| Crystal | Space group | System | measured | Theory | Remark | Work function φ [eV] |
|---|---|---|---|---|---|---|
| Ni3Sn4 | #12 | (001) facet, 10.0 Å thick | - | PBE | - | 4.39 |
| ZrGeSi | #43 | (010) facet, 4.6 Å thick | - | PBEsol | - | 3.92 |
| K | - | (111) film, about 12 Å thick, with In for the outermost K | - | LDA | - | 2.47 |
| HfTiSi4 | #22 | (110) facet, 6.3 Å thick | - | PBEsol | - | 4.07 |
| IrSi (iridium monosilicide) | #198 | (001) facet, 9.5 Å thick | IrSi (Pnma): work function 5.08 eV (photoemission in UHV) | PBEsol | - | 4.77 |
| TiPdSi2 | #26 | (010) facet, 9.5 Å thick | - | PBE | - | 4.63 |
| HfTaC2 | #166 | (11-20) facet, 6.4 Å thick | - | PBE | - | 3.75 |
| WN | P63mc | (10-10) surface, 5.0 Å film | WN (phase not stated): work function 5 eV | r²SCAN | doubtful: the cells may differ in a second way, such as a distortion that only some of them made, so their differences needn't come from the stated change | 4.89 |
| LiZn | - | (111) slab, thickness ≈ 14 Å, Cd substituted for the outermost Zn | - | PBE | - | 3.82 |
| CoAg | #187 | (11-20) facet, 9.3 Å thick | - | WC | - | 4.11 |
| LuNi2B2C (lutetium nickel borocarbide) | #139 | (100) facet, 7.0 Å thick | - | PBE | - | 4.27 |
| ZrTi2N3 | #71 | (001) facet, 13.9 Å thick | - | PBE | - | 3.33 |
| AuScSSe | #156 | two-dimensional crystal, layer count 3 | - | PBE+D3(BJ) | doubtful | 5.11 |
| Mo2CoS4 | C2/m | (100) surface, 16.9 Å film | - | PBEsol | - | 3.87 |
| TiTaGe2Si2 | #22 | (110) facet, 6.3 Å thick | - | vdW-DF | - | 4.58 |
| rock-salt indium monophosphide | #225 | (001) facet, 13.8 Å thick | InP (zincblende, F-43m): work function 4.7 eV (300 K) | PBE | - | 4.62 |
| Nb2CS2 | R-3m | sheet, 3 layers | - | PBEsol | - | 5.60 |
| CoPtGeSi | #4 | (100) facet, 9.6 Å thick | - | PBE | - | 4.62 |
| CrMnTe2 | #164 | (10-10) facet, 10.6 Å thick | - | PBE | - | 4.43 |
| TaPbPCl | P3m1 | sheet, 2 layers | - | LDA | doubtful | 4.15 |
| PtNiAl3 | #156 | (11-20) facet, 8.2 Å thick | - | r²SCAN | - | 4.80 |
| NiZnSn2 | #164 | (10-10) facet, 10.8 Å thick | - | LDA | - | 4.54 |
| Ag3In | P-6m2 | (11-20) surface, 7.7 Å film | - | revPBE | - | 3.73 |
| fcc metallic silver | - | (001) facet, 16.2 Å thick | work function 4.64 eV (fcc, single crystal, (001) face) | PBE+D3 | - | 4.27 |